At the r2SCAN+rVV10 level, KNa3Ga4Se6 (C2/m) shows a net moment of 0.00 μB per atom.

At the r2SCAN level, NiTi2 (Fd-3m, no. 227) shows an energy of formation of -0.28 eV per atom. When it is measured, the formation enthalpy is -75.9 kJ/mol (solution calorimetry in liquid Al).